At the r²SCAN level, the (110) surface of BaIr8P4 (I4/m) (14.6 Å film) shows a calculated band gap E_g of 0.00 eV.
According to HSE, LaO₃Sc(001) surface (P2₁/m) (film 19.2 angstroms in thickness) has a calculated band gap E_g of 4.83 eV. When bulk LaO3Sc (Pnma) is measured, the band gap is 6.0 eV (onset of optical conductivity).
According to HSE, HfSb₂(010) surface (Pnnm) (film 3.7 angstroms in thickness) has a calculated band gap E_g of 0.00 eV.
According to HISS, AlAsSZn(112̄0) surface (R3m) (film 9.8 angstroms in thickness) has a calculated band gap E_g of 2.64 eV.